Calculated properties

- TiV3O8 [P1]: r2SCAN+U shifted to the HSE06 gap refractive index at long wavelengths 2.35, electronic permittivity 5.53, refractive index at 589 nm 2.59, birefringence at long wavelengths 0.242, birefringence at 589 nm 0.348, onset of direct absorption at 1 per μm 2.37 eV
- Ra2CaPoO6 [Fm-3m]: r2SCAN shifted to the HSE06 gap refractive index at long wavelengths 1.98, electronic permittivity 3.94, refractive index at 589 nm 2.04, Abbe number 25, onset of direct absorption at 1 per μm 3.58 eV, calculated onset above band gap 0.46 eV
- NaBa2NpO6 [C2/m]: r2SCAN shifted to the HSE06 gap refractive index at long wavelengths 1.98, electronic permittivity 3.94, refractive index at 589 nm 2.04, birefringence at long wavelengths 0.021, birefringence at 589 nm 0.022, Abbe number 24
- ZnPdF6 [R-3]: r2SCAN shifted to the HSE06 gap refractive index at long wavelengths 1.85, electronic permittivity 3.42, refractive index at 589 nm 1.91, birefringence at long wavelengths 0.034, birefringence at 589 nm 0.041, Abbe number 18
- tetragonal LiIO3: r2SCAN shifted to the HSE06 gap refractive index at long wavelengths 1.85, electronic permittivity 3.42, refractive index at 589 nm 1.89, birefringence at long wavelengths 0.070, birefringence at 589 nm 0.075, Abbe number 30; vs experiment: LiIO3 (P63): electronic permittivity 3.06 (along c, measured optical dielectric tensor); LiIO3 (hexagonal, P63): refractive index 1.883 (at 633 nm); LiIO3 (α, P63): size of the birefringence 0.1406 (single crystal, at 1060 nm)
- Sr2InGaTe5 [Cmc21]: r2SCAN+rVV10 shifted to the HSE06 gap refractive index at long wavelengths 2.99, electronic permittivity 8.91, refractive index at 589 nm 3.33, birefringence at long wavelengths 0.267, birefringence at 589 nm 0.304, onset of direct absorption at 1 per μm 1.30 eV
- Fr2NaYF6 [Fm-3m]: r2SCAN shifted to the HSE06 gap refractive index at long wavelengths 1.54, electronic permittivity 2.38, refractive index at 589 nm 1.55, Abbe number 83, onset of direct absorption at 1 per μm 8.59 eV, calculated onset above band gap 0.01 eV
- ordered CaSe0.2S0.8 [C2/m]: r2SCAN shifted to the HSE06 gap refractive index at long wavelengths 2.15, electronic permittivity 4.64, refractive index at 589 nm 2.24, birefringence at long wavelengths 0.001, birefringence at 589 nm 0.001, Abbe number 19
- brookite (TiO2): r2SCAN shifted to the HSE06 gap refractive index at long wavelengths 2.37, electronic permittivity 5.59, refractive index at 589 nm 2.46, birefringence at long wavelengths 0.080, birefringence at 589 nm 0.093, Abbe number 19; vs experiment: refractive index 2.586 (brookite, natural mineral), size of the birefringence 0.122 (brookite, single crystal, at 589 nm); TiO2 (rutile, P42/mnm): electronic permittivity 7.37 (weighted mean over directions)
- HfP2O7 [Pa-3]: r2SCAN shifted to the HSE06 gap refractive index at long wavelengths 1.60, electronic permittivity 2.55, refractive index at 589 nm 1.61, Abbe number 59, onset of direct absorption at 1 per μm 7.49 eV, calculated onset above band gap 0.24 eV
- K3La3CeS8 [R-3m]: r2SCAN+rVV10 shifted to the HSE06 gap refractive index at long wavelengths 2.12, electronic permittivity 4.50, refractive index at 589 nm 2.24, birefringence at long wavelengths 0.175, birefringence at 589 nm 0.235, onset of direct absorption at 1 per μm 2.87 eV
- Na2CeVF8 [P2/m]: r2SCAN+U shifted to the HSE06 gap refractive index at long wavelengths 1.48, electronic permittivity 2.20, refractive index at 589 nm 1.49, birefringence at long wavelengths 0.065, birefringence at 589 nm 0.068, Abbe number 72
- CdCoPu2O8 [Cmmm]: r2SCAN+U shifted to the HSE06 gap refractive index at long wavelengths 2.60, electronic permittivity 6.74, birefringence at long wavelengths 0.929, birefringence at 589 nm 5.070, onset of direct absorption at 1 per μm 2.15 eV, calculated onset above band gap 0.06 eV
- 3R-AgInO2: r2SCAN shifted to the HSE06 gap refractive index at long wavelengths 2.15, electronic permittivity 4.61, refractive index at 589 nm 2.23, birefringence at long wavelengths 0.076, birefringence at 589 nm 0.100, onset of direct absorption at 1 per μm 3.52 eV
- C3H12Ag2Br2N6S3 [P2/c]: r2SCAN+rVV10 shifted to the HSE06 gap refractive index at long wavelengths 1.91, electronic permittivity 3.64, refractive index at 589 nm 1.96, birefringence at long wavelengths 0.255, birefringence at 589 nm 0.279, Abbe number 23
- Cs2KRuCl6 [Fm-3m]: r2SCAN+rVV10 shifted to the HSE06 gap refractive index at long wavelengths 1.78, electronic permittivity 3.15, refractive index at 589 nm 1.91, onset of direct absorption at 1 per μm 2.19 eV, calculated onset above band gap 0.16 eV, onset of direct absorption at 10 per μm 2.32 eV